First-principles data

ScNi4Ge2 (space group P42/mnm) by r2SCAN => volume 13 Å³ per atom
Cu$_{11}$Au$_{7}$Si$_{2}$ (space group #12) by r2SCAN => net magnetic moment 0.0 μB per atom
Mo3GaSi5 (space group Fmm2), (100) surface by r2SCAN => work function 4.0 eV
Na$_{2}$SbAsTe$_{4}$ (space group #10) by r2SCAN+rVV10 => formation energy -0.5 eV per atom
NaAlS$_{2}$ (space group #166) by r2SCAN => volume 18 Å³ per atom
InGeAsO$_{6}$ (space group #150) by r2SCAN+rVV10 => electrons' distance to the next band at their edge 2.71 eV, holes' least distance to the next band, among the states near their edge 0.00 eV, hole mass in the lightest direction 4.98 mₑ, hole mass in the heaviest direction 7.07 mₑ, distance from the holes' edge to the other spin's 0.00 eV, holes' distance to the next band at their edge 0.18 eV
Ta$_{2}$Co$_{2}$AlGe(100) surface (space group #115) by r2SCAN => surface energy 2.4 J/m²
ordered LiMg$_{0.3}$Zn$_{0.7}$N (space group #21), V$_{N}$ by the study of a defect in HSE06 (with r2SCAN's lattice and size correction) => distance of the anion vacancy's deepest level from a band edge, by HSE06 0.42 eV
ordered CdGe$_{0.5}$Si$_{0.5}$As$_{2}$ (space group #82) by r2SCAN+rVV10 => density 5.34 g/cm³, energy above competing phases 0 meV/atom, cohesive energy 3.13 eV/atom
La$_{2}$TiN$_{3}$ (space group #71) by r2SCAN => formation energy -1.6 eV per atom
Li$_{2}$BaGe$_{2}$N$_{4}$ (space group #83) by r2SCANh => net magnetic moment 0.0 μB per atom
alpha-TiO (space group #12), compare: structure by LDA => volume in LDA 10.15 Å³ per atom, formation energy in LDA -2.915 eV per atom, largest moment on an atom in LDA 0.00 μB [experiment: volume = 10.80 Å³/atom (diffraction), formation enthalpy = -542.66 kJ/mol (alpha)]
Ga$_{7}$Ti$_{8}$IrO$_{28}$ (space group #1) by HSE06 => formation energy -2.5 eV per atom
Ti3AlC4 (space group Pm-3m) by r2SCAN => volume 10 Å³ per atom
MgZnInIrTeO$_{8}$ (space group #4) by HSE06 => calculated least direct gap 2.26 eV, density 6.94 g/cm³, energy above competing phases 88 meV/atom
Ti3Cu3O (space group Fd-3m) by r2SCAN => formation energy -0.9 eV per atom
Ba$_{2}$Pd$_{3}$Ag$_{8}$Cd$_{6}$(10$\bar{1}$1) surface (space group #166) by RPBE => adsorption energy of whole CO2 in RPBE -0.35 eV
CsCl-type LaTl(110) surface (space group #221) by r2SCAN+rVV10 => work function 3.1 eV
Nb2S (space group C2/m) by r2SCAN+D4 => net magnetic moment 0.0 μB per atom
Zr$_{3}$N$_{2}$ (space group #70) by r2SCAN => shear modulus 94 GPa, Young's modulus 243 GPa
CuGaAlO$_{4}$ (space group #91) by r2SCAN+U => formation energy -2.2 eV per atom
MnMoN$_{2}$ (space group #57) by r2SCAN => largest atomic moment 3.82 μB, magnetisation 0.00 T, lead of parallel spins over the best other order -305 meV per magnetic atom
Rh2O3(II)-type Cr$_{2}$O$_{3}$(100) surface by r2SCAN => surface energy 1.4 J/m²
La2Al4O9 (space group Pbam) by r2SCAN => shear modulus 75 GPa, Young's modulus 190 GPa